{"compound": "NbZr3N4", "space_group": "No. 221", "method": "SCAN", "remark": "doubtful: it includes the strain energy of another functional's geometry", "formation energy [eV/atom]": -1.74}
{"compound": "MgZnO2", "space_group": "R-3m", "method": "LDA", "energy relative to the Cm structure [meV/atom]": -16.72}
{"compound": "CdMg4S5", "space_group": "R3m", "method": "SevenNet-0 (machine-learned potential)", "volume [Å³/atom]": 23.7}
{"compound": "NbTaO5", "space_group": "No. 6", "system": "at 12 GPa", "method": "GW (G0W0@PBEsol)", "calculated band gap [eV]": 4.20}
{"compound": "ordered InSe0.5S0.5", "space_group": "No. 187", "method": "PET-MAD-S 1.6+D3(BJ) (machine-learned potential)", "remark": "without LO-TO splitting", "highest zone-center phonon frequency [cm-1]": 284}
{"compound": "ordered Ga0.5Al1.5Se3", "space_group": "No. 8", "method": "LDA", "hole mass (harmonic mean over directions) [m_e]": 0.845}
{"compound": "AlInO3", "space_group": "No. 161", "method": "LAK", "volume [Å³/atom]": 10.4}
{"compound": "sphalerite (ZnS)", "system": "+2.4% uniaxial strain along [111]", "method": "PET-OMat-S (machine-learned potential)", "volume [Å³/atom]": 20.5, "lab value": "unstrained ZnS (F-43m): volume 19.09 Å³/atom (diffraction)"}
{"compound": "CuLaOSe", "space_group": "No. 129", "system": "-1% biaxial strain in the (110) plane", "method": "PBEsol", "lowest optical phonon at the zone centre (negative if imaginary) [cm⁻¹]": 54.55, "mean electronic relative permittivity": 8.313, "long-wavelength refractive index (mean over directions)": 2.883}
{"compound": "Sn3GeSi2N8", "space_group": "No. 6", "system": "+0.75% uniaxial strain along [010]", "method": "PET-OMat-S (machine-learned potential)", "volume [Å³/atom]": 13.9}
{"compound": "face-centered cubic Rh", "method": "PW91", "bulk modulus [GPa]": 256, "lab value": "bulk modulus 267 GPa (polycrystal, 298 K)"}
{"compound": "ordered TlCl0.5Br0.5", "space_group": "No. 123", "method": "LDA", "lowest optical phonon at the zone centre (negative if imaginary) [cm⁻¹]": 10.40}
{"compound": "SnMn3N", "space_group": "No. 166", "system": "at 4 GPa", "method": "PBE", "net magnetic moment [μB/atom]": 0.00, "lab value": "SnMn3N (perovskite, Pm-3m) at ambient pressure: saturation moment per atom 0.396 μB (ferromagnetic, per Mn atom)"}
{"compound": "β-AlGaO3", "method": "PBEsol", "mean electron effective mass [m_e]": 0.32}
{"compound": "ordered Mg0.5Hg0.5Se", "space_group": "No. 156", "method": "PBEsol", "volume [Å³/atom]": 27.6}
{"compound": "Cu2CdZnF8", "space_group": "No. 67", "method": "r2SCANh", "remark": "doubtful: it includes the strain energy of another functional's geometry", "energy relative to the I422 order [meV/atom]": -2.085}
{"compound": "TiO2", "space_group": "No. 227", "system": "-1.5% biaxial strain in the (110) plane", "method": "GLLB-SC", "remark": "doubtful", "hole mass (harmonic mean over directions) [m_e]": 1.873, "lab value": "unstrained TiO2 (anatase, I41/amd): hole mass 0.8 m_e"}
{"compound": "Ni3Pd", "space_group": "No. 225", "method": "PET-OMat-S (machine-learned potential)", "formation energy [eV/atom]": 0.11}
{"compound": "β-Si3N4", "system": "at 20 GPa", "method": "MACE-MPA-0 (machine-learned potential)", "volume [Å³/atom]": 9.9, "lab value": "Si3N4 (P63/m) at ambient pressure: volume 10.39 Å³/atom (150 K, diffraction)"}
{"compound": "rutile WO2", "space_group": "No. 136", "method": "PBEsol", "remark": "doubtful", "volume [Å³/atom]": 10.9, "lab value": "WO2 (P21/c): volume 11.09 Å³/atom (diffraction)"}
{"compound": "CdScAlTe4", "space_group": "I-4", "method": "r2SCAN", "mean electron effective mass [m_e]": 0.45}
{"compound": "GeSi5C5Sn", "space_group": "No. 6", "system": "+1% biaxial strain in the (001) plane", "method": "PET-MAD-S 1.6 (machine-learned potential)", "energy relative to the unstrained cell [meV/atom]": 2.794, "mean in-plane stress, positive in tension [GPa]": 3.574}
{"compound": "Cs2BaV4O12", "space_group": "P4/mmm", "method": "SevenNet-0 (machine-learned potential)", "elastic constant C44 [GPa]": 10.11, "Poisson's ratio (Hill average)": 0.342, "longitudinal speed of sound in a polycrystal [km/s]": 4.069, "transverse speed of sound in a polycrystal [km/s]": 1.996, "elastic Debye temperature [K]": 242.7}
{"compound": "GaIn2YO6", "space_group": "No. 146", "method": "PBE", "calculated smallest direct gap [eV]": 2.212}